DFT results

HfRhGe [P-62m, no. 189] / PBEsol / average volume per atom: 16.0 Å³/atom
ZrFe6Ge6 [P6/mmm, no. 191], spins alternating (0001) planes / r2SCAN / average volume per atom: 14.0 Å³/atom; vs measured: ZrFe6Ge6 (P6/mmm): volume 13.59 Å³/atom (diffraction)
HfSeS [P-3m1] / PBE+D3(BJ) / average volume per atom: 22.8 Å³/atom
fluorite-type NbH2 [Fm-3m, no. 225] / r2SCAN / average volume per atom: 7.8 Å³/atom; vs measured: volume 7.92 Å³/atom (diffraction)